compound & symmetry & case & expt. & theory & remark & result \\
\hline
rammelsbergite (NiAs$_{2}$) & - & - & a = 4.758, b = 5.795, c = 3.544 Å (diffraction, on the paper's own axes), density = 7.1 g/cm³ (rammelsbergite, specific gravity of natural mineral, ±0.1) & r2SCAN meta-GGA & - & lattice constant a 4.758 Å; lattice constant b 5.771 Å; lattice constant c 3.549 Å; density 7.106 g/cm³; mean distance to the nearest neighbour 2.347 Å \\
B1 HfN & - & +2.4% strain applied along the [111] axis & unstrained HfN (cubic, Fm-3m): a = 4.512 Å (298 K, X-ray diffraction), density = 13.9 g/cm³ & r2SCAN meta-GGA & - & lattice constant a 4.541 Å; density 13.67 g/cm³; mean distance to the nearest neighbour 2.270 Å; shortest distance from Hf to its first shell of neighbours 2.270 Å; longest distance from Hf to its first shell of neighbours 2.270 Å; mean transverse strain -0.705 % \\
ZrP & Fm$\bar{3}$m & - & a = 5.27 Å (NaCl type), density = 5.43 g/cm³ (α, X-ray) & DFT (PBEsol) & - & lattice constant a 5.237 Å; density 5.652 g/cm³; mean distance to the nearest neighbour 2.618 Å; mean distance from P to its 6 nearest neighbours 2.618 Å \\
NbAu$_{4}$ & I4/m & -0.8% strain applied along the [001] axis & - & r2SCAN meta-GGA & - & lattice constant a 6.430 Å; lattice constant c 4.204 Å; density 16.83 g/cm³; mean distance to the nearest neighbour 2.854 Å; shortest distance from Au to its first shell of neighbours 2.852 Å; longest distance from Au to its first shell of neighbours 2.964 Å \\
InBi & P4/nmm & biaxially strained by +1.6% in the (001) plane & unstrained InBi (PbO type, P4/nmm): a = 5.012, c = 4.779 Å (neutron powder diffraction) & DFT (PBEsol) & - & lattice constant a 4.974 Å; lattice constant c 4.756 Å; density 9.139 g/cm³; mean distance to the nearest neighbour 3.141 Å; shortest distance from In to its first shell of neighbours 3.141 Å; longest distance from In to its first shell of neighbours 3.773 Å \\
CaWO$_{4}$ & P2/c & - & CaWO4 (scheelite, I41/a): density = 6.1 g/cm³ (single crystal) & r2SCAN meta-GGA & - & lattice constant a 5.161 Å; lattice constant b 5.716 Å; lattice constant c 5.188 Å; density 6.265 g/cm³; mean distance to the nearest neighbour 1.907 Å; β of the conventional cell 94.24 ° \\
B1 CdO & - & - & a = 4.72 Å (rock salt, X-ray diffraction), density = 8.15 g/cm³ (rock-salt) & r2SCAN meta-GGA & - & lattice constant a 4.706 Å; density 8.184 g/cm³; mean distance to the nearest neighbour 2.353 Å; mean distance from Cd to its 6 nearest neighbours 2.353 Å \\
ScNi$_{2}$Si & P6$_{3}$/mmc & - & - & r2SCAN meta-GGA & - & lattice constant a 3.908 Å; lattice constant c 8.232 Å; density 5.808 g/cm³; mean distance to the nearest neighbour 2.424 Å \\
hexagonal diamond Si & P63/mmc & +0.75% biaxial strain in the (0001) plane & unstrained Si (phase not stated): density = 2.33 g/cm³ (p+ diffused layer); unstrained Si (δ-Si, α-La type, P63/mmc): a = 3.8, c = 6.28 Å (decompressed from β-Si) & r2SCAN meta-GGA & - & lattice constant a 3.858 Å; lattice constant c 6.322 Å; density 2.289 g/cm³; mean distance to the nearest neighbour 2.363 Å; shortest distance from Si to its first shell of neighbours 2.363 Å; longest distance from Si to its first shell of neighbours 2.371 Å \\
F & R$\bar{3}$m & - & F2 (solid): density = 1.9 g/cm³ & r2SCAN+D3(BJ) & doubtful & lattice constant a 3.079 Å; lattice constant c 10.52 Å; density 2.190 g/cm³; mean distance to the nearest neighbour 1.399 Å; shortest distance from F to its first shell of neighbours 1.399 Å; longest distance from F to its first shell of neighbours 1.399 Å \\
Ga$_{2}$AlN$_{3}$ & I$\bar{4}$m2 & -1.6% strain applied along the [110] axis & - & r2SCAN meta-GGA & - & lattice constant a 3.139 Å; lattice constant c 13.43 Å; density 5.230 g/cm³; mean distance to the nearest neighbour 1.918 Å; shortest distance from N to its first shell of neighbours 1.892 Å; longest distance from N to its first shell of neighbours 1.950 Å \\
InGa$_{2}$P$_{2}$As & Imm2 & - & - & r2SCAN meta-GGA & - & lattice constant a 3.988 Å; lattice constant b 12.04 Å; lattice constant c 5.683 Å; density 4.758 g/cm³; mean distance to the nearest neighbour 2.410 Å \\
Zr$_{3}$AgZn$_{2}$ & P4/mmm & biaxially strained by -0.8% in the (001) plane & - & r2SCAN meta-GGA & - & lattice constant a 3.258 Å; lattice constant c 10.66 Å; density 7.519 g/cm³; mean distance to the nearest neighbour 2.884 Å; shortest distance from Ag to its first shell of neighbours 2.992 Å; longest distance from Ag to its first shell of neighbours 3.599 Å \\
HfGe & Pnma & - & a = 7.066 Å (polycrystal, powder X-ray diffraction, on the paper's own axes) & r2SCAN meta-GGA & - & lattice constant a 6.956 Å; lattice constant b 3.921 Å; lattice constant c 5.326 Å; density 11.48 g/cm³; mean distance to the nearest neighbour 2.683 Å; mean distance from Ge to its 9 nearest neighbours 2.769 Å \\
LaCuIn3 & Fmm2 & - & - & r2SCAN meta-GGA & - & lattice constant a 6.451 Å; lattice constant b 6.461 Å; lattice constant c 11.48 Å; density 7.590 g/cm³; mean distance to the nearest neighbour 2.731 Å; mean distance from La to its 16 nearest neighbours 3.569 Å \\
Ba$_{2}$Cu$_{3}$AgO$_{4}$ & C2/m & +1% strain applied along the [010] axis & - & r2SCAN meta-GGA & - & lattice constant a 11.53 Å; lattice constant b 5.732 Å; lattice constant c 5.863 Å; density 6.188 g/cm³; mean distance to the nearest neighbour 1.995 Å; shortest distance from Ag to its first shell of neighbours 2.091 Å \\
ordered Mg$_{0.5}$Hg$_{0.5}$Te & P$\bar{4}$m2 & biaxially strained by -1% in the (001) plane & - & HSE06 hybrid DFT & - & lattice constant a 4.577 Å; lattice constant c 6.546 Å; density 5.812 g/cm³; mean distance to the nearest neighbour 2.803 Å; shortest distance from Te to its first shell of neighbours 2.792 Å; longest distance from Te to its first shell of neighbours 2.836 Å \\
Au2S & Pn-3m & +1.6% uniaxial strain along [111] & unstrained Au2S (Pn-3m): a = 5.021 Å (diffraction); unstrained Au2S (cubic, Pn-3m): density = 11 g/cm³ (298 K) & HSE06 hybrid DFT & - & lattice constant a 5.307 Å; density 9.471 g/cm³; mean distance to the nearest neighbour 2.298 Å; shortest distance from S to its first shell of neighbours 2.297 Å; longest distance from S to its first shell of neighbours 2.301 Å; mean transverse strain -0.734 % \\
BaCaSn & P4/nmm & - & - & r2SCAN meta-GGA & - & lattice constant a 5.271 Å; lattice constant c 8.419 Å; density 4.204 g/cm³; mean distance to the nearest neighbour 3.340 Å \\
BaSeBr & Immm & -4.5% strain applied along the [010] axis & - & r2SCAN meta-GGA & - & lattice constant a 4.676 Å; lattice constant b 5.908 Å; lattice constant c 15.80 Å; density 4.508 g/cm³; mean distance to the nearest neighbour 2.969 Å; shortest distance from Se to its first shell of neighbours 2.405 Å \\
tiemannite (HgSe) & - & -0.5% strain applied along the [111] axis & unstrained HgSe (cubic, F-43m): a = 6.084 Å; unstrained HgSe (zincblende, F-43m): density = 8.24 g/cm³ & r2SCAN meta-GGA & - & lattice constant a 6.180 Å; density 7.868 g/cm³; mean distance to the nearest neighbour 2.676 Å; shortest distance from Hg to its first shell of neighbours 2.676 Å; longest distance from Hg to its first shell of neighbours 2.676 Å; mean transverse strain 0.162 % \\
AlB2-type CaSi$_{2}$ & P6/mmm & at 2.5 GPa & CaSi2 (C12, R-3m) at ambient pressure: density = 2.5 g/cm³ & r2SCAN meta-GGA & - & lattice constant a 4.005 Å; lattice constant c 4.232 Å; density 2.719 g/cm³; mean distance to the nearest neighbour 2.586 Å; shortest distance from Si to its first shell of neighbours 2.312 Å; longest distance from Si to its first shell of neighbours 2.312 Å \\
Ca$_{2}$PbBr$_{6}$ & C2/m & biaxially strained by -1.2% in the (001) plane & - & r2SCAN+D3(BJ) & - & lattice constant a 17.40 Å; lattice constant b 4.237 Å; lattice constant c 8.137 Å; density 4.272 g/cm³; mean distance to the nearest neighbour 2.908 Å; shortest distance from Br to its first shell of neighbours 2.891 Å \\
VInSbF$_{6}$ & P3 & - & - & r2SCAN meta-GGA & - & lattice constant a 5.820 Å; density 4.070 g/cm³; mean distance to the nearest neighbour 2.071 Å \\
ordered Ta$_{0.5}$Nb$_{0.5}$ & Fd$\bar{3}$m & - & - & DFT (PBEsol) & - & lattice constant a 6.555 Å; density 12.92 g/cm³; mean distance to the nearest neighbour 2.838 Å \\
PdSb$_{2}$ & Pnnm & -1.2% strain applied along the [010] axis & unstrained PdSb2 (pyrite, Pa-3): density = 8.625 g/cm³ (298 K) & r2SCAN meta-GGA & - & lattice constant a 5.402 Å; lattice constant b 6.502 Å; lattice constant c 4.068 Å; density 8.135 g/cm³; mean distance to the nearest neighbour 2.649 Å; shortest distance from Sb to its first shell of neighbours 2.649 Å \\
CaCdZn$_{2}$S$_{4}$ & Amm2 & +1.5% strain applied along the [100] axis & - & r2SCAN meta-GGA & - & lattice constant a 4.063 Å; lattice constant b 7.980 Å; lattice constant c 11.67 Å; density 3.611 g/cm³; mean distance to the nearest neighbour 2.420 Å; shortest distance from Zn to its first shell of neighbours 2.333 Å \\
TlF & P4/nmm & - & a = 3.783, c = 6.123 Å (diffraction); TlF (orthorhombic, Pbcm): density = 8.36 g/cm³ & r2SCAN+rVV10 & - & lattice constant a 3.643 Å; lattice constant c 6.131 Å; density 9.120 g/cm³; mean distance to the nearest neighbour 2.421 Å; shortest distance from F to its first shell of neighbours 2.421 Å; longest distance from F to its first shell of neighbours 2.689 Å \\
B19 MoIr & - & -3% strain applied along the [001] axis & MoIr (Pmma): a = 4.429, b = 2.752, c = 4.804 Å (diffraction, on the paper's own axes) & r2SCAN meta-GGA & - & lattice constant a 4.467 Å; lattice constant b 2.775 Å; lattice constant c 4.679 Å; density 16.50 g/cm³; mean distance to the nearest neighbour 2.708 Å; shortest distance from Ir to its first shell of neighbours 2.708 Å \\
Ag2HgGeS4 & I-42m & -1% biaxial strain in the (001) plane & unstrained Ag2HgGeS4 (orthorhombic): density = 5.629 g/cm³ (calculated from X-ray cell) & HSE06 hybrid DFT & - & lattice constant a 5.569 Å; lattice constant c 11.96 Å; density 5.526 g/cm³; mean distance to the nearest neighbour 2.356 Å; shortest distance from Ge to its first shell of neighbours 2.231 Å; longest distance from Ge to its first shell of neighbours 2.231 Å \\
Ba$_{4}$ZnCuO$_{6}$ & C2/m & - & - & r2SCAN meta-GGA & - & lattice constant a 5.645 Å; lattice constant b 13.16 Å; lattice constant c 5.644 Å; density 6.173 g/cm³; mean distance to the nearest neighbour 2.188 Å; β of the conventional cell 96.78 ° \\
GaBNAs & P-6m2 & at 0.5 GPa & - & r2SCAN+D3(BJ) & - & lattice constant a 3.273 Å; density 4.458 g/cm³; mean distance to the nearest neighbour 1.890 Å; shortest distance from B to its first shell of neighbours 1.890 Å; longest distance from B to its first shell of neighbours 1.890 Å; change in volume -1.682 % \\